DFT results

[DFT (r2SCAN)] NaBaAgSnS4 (I-4): hole eff. mass (directional harmonic avg.) = 1.074 m₀
[DFT-PBEsol] TiMoCN (P31m): incompressibility = 272 GPa
[DFT-PBEsol] delafossite CuAlO2 (R-3m), +2% biaxial strain in the (10-10) plane: strain energy = 11.00 meV per atom, mean in-plane stress σ∥ (positive = tensile) = 8.845 GPa
[DFT-PBEsol] Ta3RuN4 (P-6m2): frequency of the lowest Γ-point optical mode (negative values denote imaginary frequencies) = -184.4 cm⁻¹
[DFT-PBEsol] Ba2Mg2As2O (I4/mmm): cell parameter a = 4.402 Å, unit cell dimension c = 16.67 Å, D_calc = 5.027 g cm⁻³, nearest-neighbor distance averaged over all atoms = 2.545 Å
[DFT (LDA)] CdIn2SnO6 (R3) (remark: doubtful: it includes the strain energy of another functional's geometry): formation energy from the elements = -1.8 eV atom⁻¹
[DFT (r2SCAN)] Cu3NbS3Se (R3m): frequency of the lowest Γ-point optical mode (negative values denote imaginary frequencies) = 84.64 cm⁻¹, mean phonon thermal conductivity κph at a temperature of 300 K = 4.696 W m-1 K-1, in-plane (⊥ c) lattice thermal conductivity at 300 K = 4.483 W m-1 K-1, κph ∥ c at 300 K = 5.123 W m-1 K-1, mean κ_lat of the monoisotopic crystal at T = 300 K = 4.737 W m-1 K-1
[DFT (LDA)] RuCuIr2 (Fm-3m) (remark: doubtful): formation energy from the elements = 0.4 eV atom⁻¹
[PET-MAD-S 1.6 (machine-learned potential)] Pt3Ag2Cu (P-3m1), -1% uniaxial strain along [11-20]: frequency of the lowest Γ-point optical mode (negative values denote imaginary frequencies) = 28.82 cm⁻¹
[DFT-PBEsol] V3Cu (Cmmm): polycrystalline transverse sound velocity = 2.845 km s⁻¹, θD from the mean sound velocity = 410.9 K
[DFT-PBEsol] MgHfPtZn (F-43m), -0.75% biaxial strain in the (001) plane: frequency of the lowest Γ-point optical mode (negative values denote imaginary frequencies) = 97.75 cm⁻¹
[PBEsol+DMFT] ZrNbRu2 (Fm-3m): max. long-lived d moment (PM state) = 0.152 μB, instantaneous d-shell moment (maximum over sites) = 1.732 μB, quasiparticle mass renormalization = 1.181
[DFT-PBEsol] KBeSb (P63/mmc): formation energy from the elements = -0.2 eV atom⁻¹
[hybrid DFT (HSE06)] Pt7Ni2 (P-31m): frequency of the lowest Γ-point optical mode (negative values denote imaginary frequencies) = 66.45 cm⁻¹
[hybrid DFT (HSE06)] TlLaF4 (P4/mmm): calculated lowest direct band-gap energy E_dir = 5.421 eV
[DFT (r2SCAN)] NiAg2Zn3 (P4/mmm): formation energy from the elements = -0.1 eV atom⁻¹
[r2SCANh] CsNaTa2O6 (Fm-3m): calculated lowest direct band-gap energy E_dir = 3.290 eV
[rVV10] ZnAt2 (P42/nmc): mean atomic volume = 40 Å^3/atom
[hybrid DFT (HSE06)] LaMgPtGe2 (I-4m2): mean atomic volume = 20 Å^3/atom
[PET-MAD-S 1.6 (machine-learned potential)] La4Pd2Zn2BC (I4/mmm), +2.4% uniaxial strain along [100] (remark: without LO-TO splitting): maximum zone-center phonon frequency (no LO-TO splitting) = 762 cm⁻¹
[optPBE-vdW] Ti3TaGe2 (P-3m1): electronic DOS in a window of about ±0.2 eV centered on the Fermi energy = 0.654 states/eV per atom
[DFT (r2SCAN)] ScCu2GaO4 (P-3m1) (remark: without LO-TO splitting): maximum zone-center phonon frequency (no LO-TO splitting) = 756 cm⁻¹
[DFT (LDA)] Ga2Al2NSb3 (Cm): calculated E_gap = 0.0 eV
[DFT (r2SCAN)] AgCuSc2Se4 (I-42m), -0.75% uniaxial strain along [001]: mean atomic volume = 26 Å^3/atom
[QSGW] YAlN2 (P3m1), -1.5% uniaxial strain along [1-100]: calculated lowest direct band-gap energy E_dir = 4.285 eV
[optB88-vdW] LaZnAl2Si (Fmm2): electronic DOS in a window of about ±0.4 eV centered on the Fermi energy = 0.466 states/eV per atom
[DFT-PBEsol] V2WRh (P4/mmm): calculated E_gap = 0.0 eV
[rVV10+SOC] BaPb2Te3 (P-3m1): formation energy from the elements = -0.8 eV atom⁻¹
[hybrid DFT (HSE06)] LiCuS (P63/mmc): calculated lowest direct band-gap energy E_dir = 2.038 eV
[DFT (LDA)] Rb2TeBr4I2 (C2/m) (remark: doubtful: it includes the strain energy of another functional's geometry): formation energy from the elements = -1.2 eV atom⁻¹
[DFT (r2SCAN)] Hf2S (dihafnium sulfide) (P63/mmc), -1.5% biaxial strain in the (0001) plane: cell parameter a = 3.331 Å, unit cell dimension c = 11.86 Å, D_calc = 11.34 g cm⁻³, nearest-neighbor distance averaged over all atoms = 2.622 Å, min. S–1NN distance = 2.622 Å, longest S–X distance (X = first-shell neighbor) = 2.622 Å; vs experimental value: unstrained Hf2S (P63/mmc): a = 3.37, c = 11.79 Å (X-ray diffraction), density 11 g/cm³ (x-ray)
[HISS] CeAgGe (P63mc): net spin moment = 0.3 μ_B/atom